DFT results

1. zinc-blende GaSb (F-43m): DFT (LDA) mean atomic volume 28 Å³/atom
2. intermetallic Be12Zr (I4/mmm): DFT-PBE mean atomic volume 9 Å³/atom
3. BiGaO3 (bismuth gallium oxide) (R3c): DFT (LDA) E_f -1.9 eV/atom
4. VSnS4 (vanadium tin sulfide) (Cmmm), external pressure of 1.5 GPa: DFT-PBEsol computed bandgap 0.0 eV
5. fluorite-type PtGa2 (Fm-3m): DFT-PBEsol density of states within about 0.2 eV of the Fermi energy 0.377 states/eV per atom, average Fermi velocity 10.63 10⁵ m/s, G_Hill 22.96 GPa, Hill Young's modulus E_H 65.06 GPa, C11 151.9 GPa, C12 119.9 GPa
6. TlGaTeSe (P4/mbm): MACE-MPA-0 (machine-learned potential) Γ-point frequency of the computational cell's topmost phonon branch 230.4 cm-1, energy relative to the Ima2 ordering -7.795 meV atom⁻¹
7. Rb2BiNbO6 (rubidium bismuth niobium oxide) (Fm-3m): DFT (LDA) (remark: doubtful: the gap is so narrow that the bands may be crossed or inverted) computed smallest valence-to-conduction band gap at the same k-point 0.146 eV
8. ordered Ga0.5Al1.5S3 (R3), (0001) in-plane biaxial strain of -0.8%: DFT-PBEsol computed smallest valence-to-conduction band gap at the same k-point 2.014 eV
9. δ-NbN: DFT-PBE (remark: without LO-TO splitting) highest-frequency Γ mode without LO–TO splitting 379 cm-1
10. Rb5CuSe3 (rubidium copper selenide) (P-62m), (11-20) biaxial strain, ε_∥ = +3%, ε_⊥ = 0: PET-OMat-S (machine-learned potential) lowest ω_opt(Γ) (< 0 if imaginary) 31.68 cm-1
11. intermetallic Ru2CuNi (Pmmm), (001) in-plane biaxial strain of +1.5%: DFT-PBEsol computed bandgap 0.0 eV
12. B2 FeCo: EAM (force field) (remark: without LO-TO splitting) highest-frequency Γ mode without LO–TO splitting 289 cm-1
13. TiVO4 (titanium vanadium oxide) (I-4m2), Imm2 before geometry optimization: DFT-PBEsol density of states within about 0.2 eV of the Fermi energy 0.515 states/eV per atom, spin polarization ratio near the Fermi energy 88.83 %, largest single-site spin moment (m_max) 0.719 Bohr magnetons, ΔE (vs. Pmn21 phase) -36.50 meV atom⁻¹
14. Pd3Ni3GeSi2 (P-6): DFT-PBE (remark: doubtful: it includes the strain energy of another functional's geometry) E_f -0.6 eV/atom
15. FeCoB2 (iron cobalt boride) (Pmn21), [001], [100] shear strain component = +3.6%: MACE-MPA-0 (machine-learned potential) strain-induced change in total energy 6.638 meV atom⁻¹, τ_shear 7.649 GPa
16. GeTiO3 (Amm2): WC reciprocal of the direction-averaged inverse hole effective mass 0.736 m0
17. TaAsBr (R3m), external pressure of 1 GPa: rev-vdW-DF2 unit-cell parameter a 3.182 Å, lattice parameter c 42.81 Å, D_calc 8.912 g/cm3, mean nearest-neighbour distance 2.687 Å
18. TiV3O8 (Pmmm): DFT (r2SCAN) (remark: doubtful: it includes the strain energy of another functional's geometry) energy relative to the Immm ordering 0.582 meV atom⁻¹
19. ZnGeSi2N4 (I-4), external pressure of 6 GPa: DFT-PBEsol density of states within about 0.2 eV of the Fermi energy 0.097 states/eV per atom
20. Cd2Zn3S3Se2 (R3m), (0001) in-plane biaxial strain of +0.8%: SevenNet-0 (machine-learned potential) strain-induced change in total energy 0.963 meV atom⁻¹, average in-plane normal stress (+ tensile, − compressive) 0.802 GPa
21. SrMnCoAs2 (I-4m2), +1.6% biaxial strain in the (001) plane: DFT-PBEsol density of states within about 0.2 eV of the Fermi energy 0.564 states/eV per atom, average in-plane normal stress (+ tensile, − compressive) 1.104 GPa
22. ordered Sn0.5Ge0.25Si0.25 (Pmm2): DFT (r2SCAN) unit-cell parameter a 4.242 Å, lattice constant b 4.295 Å, lattice parameter c 6.115 Å, D_calc 5.040 g/cm3, mean nearest-neighbour distance 2.558 Å, shortest center-to-vertex distance in the Ge coordination polyhedron 2.491 Å
23. InGa2AlAs4 (indium gallium aluminum arsenide) (P-4m2), -3.6% strain along [100], no Poisson relaxation: GFN1-xTB (tight binding) strain-induced change in total energy 9.840 meV atom⁻¹, longitudinal stress in uniaxial tension (+) or compression (−) -3.785 GPa
24. intermetallic SrCo2 (Fd-3m): DFT (LDA) C12 75.58 GPa, C44 23.50 GPa, ν_VRH 0.386, isotropic aggregate V_P 3.984 km/s, isotropic aggregate V_S 1.717 km/s, Debye temperature from elastic constants 232.6 K
25. CSn5 (P3m1): DFT-PBE computed bandgap 0.0 eV
26. B1 ZrN: vdW-DF-cx C44 118.8 GPa, ν_VRH 0.257, isotropic aggregate V_P 8.112 km/s, isotropic aggregate V_S 4.640 km/s, Debye temperature from elastic constants 671.6 K [experiment: C44 138 GPa (295 K, neutron scattering), Poisson's ratio 0.25, Debye temperature 515 K (B1, calorimetric, computed per mole of metal atoms only, low-temperature specific heat)]
27. Zr2TiN3 (zirconium titanium nitride) (P2/m): PET-OMAD-S (machine-learned potential) bulk modulus B_0 245 GPa
28. YLuGa2O6 (yttrium lutetium gallium oxide) (I-42m): DFT-PBE CBM effective mass 0.99 m0
29. L12 PtFe3: DFT-PBE net magnetic moment μ 2.1 Bohr magnetons per atom [experiment: saturation moment per atom 2.2 μB (Cu3Au (L1_2) type, ordered, extrapolated to 0 K, magnetization)]
30. PbCd3Se4 (R3m): DFT-PBE (remark: doubtful) reciprocal of the direction-averaged inverse hole effective mass 0.960 m0
31. Ga3As2Sb (I-4m2): DFT (LDA) mean atomic volume 24 Å³/atom
32. HfGeSi4N8 (I-4): DFT-PBE (remark: doubtful) reciprocal of the direction-averaged inverse hole effective mass 2.311 m0